monoclinic Mo2S3 (molybdenum(III) sulfide) in #11, +1.5% biaxial strain in the (001) plane; GGA-PBEsol; cell volume per atom 16.2 Å3/atom [experiment: unstrained Mo2S3 (P21/m): volume 16.48 Å³/atom (diffraction)]
orthorhombic Ca1 Cl1 Cs2 I3 in #71; GGA-PBEsol; cell volume per atom 44.5 Å3/atom
cubic Mg2 N1 Y6 in #225, -2.4% biaxial strain in the (001) plane; MACE-MPA-0 (machine-learned potential); cell volume per atom 26.2 Å3/atom
orthorhombic C6 Cr1 Si4 Zr1 in #25, -3% uniaxial strain along [001]; PET-OMat-S (machine-learned potential); cell volume per atom 11.3 Å3/atom